We ran HSE on KCaVO4 [Cmcm] and found that its mean atomic volume is 15 A^3/atom.

We ran GGA-PBEsol on TiCo4Be3 [P4/mmm] and found that its mean atomic volume is 9 A^3/atom.

We ran r²SCAN on Dy2Pt2Pb [P4/mbm] and found that its mean atomic volume is 22 A^3/atom.

We ran r2SCAN+rVV10 on silicon monotelluride (SiTe) [P2_13] and found that its mean atomic volume is 25 A^3/atom.

When CsMgF3 [P63/mmc] is calculated with HSE, the mean atomic volume is 16 A^3/atom.

We ran r²SCAN on W3Al [Fm-3m] and found that its mean atomic volume is 16 A^3/atom.

We ran r²SCAN on tetragonal tantalum oxide phosphate and found that its mean atomic volume is 12 A^3/atom. As measured, TaO(PO4) (P21/c) has a volume of 14.08 Å³/atom (diffraction).

When In2P12N21 [C2/m] is calculated with r²SCAN, the mean atomic volume is 13 A^3/atom.

When CrThAsO6 [P-31c] is calculated with r2SCAN+U, the mean atomic volume is 12 A^3/atom.

We ran r2SCAN+rVV10 on KNaMgGeO4 [Pca21] and found that its mean atomic volume is 14 A^3/atom.

We ran r²SCAN on TlCuZn2As2S6 [I-42m] and found that its mean atomic volume is 22 A^3/atom.

When LuAl4C3N [P3m1] is calculated with r²SCAN, the mean atomic volume is 12 A^3/atom.

When Zr2Se3S3 [Pm] is calculated with r2SCAN+rVV10, the mean atomic volume is 23 A^3/atom.

When KNaAl2Te4 [P4/mcc] is calculated with r2SCAN+rVV10, the mean atomic volume is 30 A^3/atom.

We ran r²SCAN on BaMg(TeO3)2 [R-3] and found that its mean atomic volume is 17 A^3/atom.

When In(SeO3)Cl [Pnma] is calculated with r2SCAN+rVV10, the mean atomic volume is 16 A^3/atom.

We ran optB86b-vdW on trifluorosulfonium tetrafluoroborate ((SF3)(BF4)) [R3] and found that its mean atomic volume is 17 A^3/atom. In experiments on (SF3)(BF4) (Pnma), the volume is 13.77 Å³/atom (diffraction).

We ran r²SCAN on ZrTi2 [C2/m] and found that its mean atomic volume is 19 A^3/atom.

When Sc2Mg6N [P-3m1] is calculated with r²SCAN, the mean atomic volume is 20 A^3/atom.

When AlGe [Pbca] is calculated with r²SCAN, the mean atomic volume is 20 A^3/atom.

When TlSn2AsTe2 [P-3m1] is calculated with r2SCAN+rVV10, the mean atomic volume is 29 A^3/atom.

When AlIrSe3 [R3m] is calculated with r2SCAN+rVV10, the mean atomic volume is 22 A^3/atom.

When Mg4B6O12S [I-43m] is calculated with r²SCAN, the mean atomic volume is 10 A^3/atom.

We ran r²SCAN on CuAlSi2As4 [Pc] and found that its mean atomic volume is 21 A^3/atom.

We ran r²SCAN on Cd3Sn [R-3m] and found that its mean atomic volume is 23 A^3/atom.

When NiVO3 [P-1] is calculated with r2SCAN+U, the mean atomic volume is 10 A^3/atom.

When TiNbRe2 [Fm-3m] is calculated with r²SCAN, the mean atomic volume is 16 A^3/atom.

When MgNiSi [Pnma] is calculated with r²SCAN, the mean atomic volume is 14 A^3/atom.

We ran r²SCAN on Ru3OsGa4Al4 [P4mm] and found that its mean atomic volume is 14 A^3/atom.

We ran r²SCAN on Hf2RhPt [Cmcm] and found that its mean atomic volume is 18 A^3/atom.

We ran r²SCAN on CaPt3O6 [C2/m] and found that its mean atomic volume is 14 A^3/atom.

We ran r²SCAN on MnPt5 [Cmmm] and found that its mean atomic volume is 15 A^3/atom.